wurtzite GaN (P63mc), -1.5% biaxial strain in the (11-20) plane by Tersoff (force field) => V/N 11.2 Å3/atom; vs expt.: unstrained GaN (P63mc): volume 11.52 Å³/atom (diffraction)
KLaHf2O6 (Amm2, no. 38) by AM05 => V/N 13.8 Å3/atom
HfNi2Si2 (I4/mmm), at 3 GPa by DFT (PBE) => V/N 13.4 Å3/atom
Zr5SiN8 (R-3m, no. 166) by PET-MAD-S 1.6 (machine-learned potential) => V/N 12.7 Å3/atom
Ta2AsP (Imm2) by rev-vdW-DF2 => V/N 16.6 Å3/atom
WNbS2Se2 (P3m1, no. 156) by PBE+D3(BJ) => V/N 19.3 Å3/atom
Au3CuSn4 (C2/m, no. 12), +2% biaxial strain in the (001) plane by DFT (PBEsol) => V/N 21.8 Å3/atom
HgIn (R-3m, no. 166), -1.5% biaxial strain in the (0001) plane by PET-OMAD-S (machine-learned potential) => V/N 24.2 Å3/atom; vs expt.: unstrained HgIn (R-3m): volume 24.34 Å³/atom (diffraction)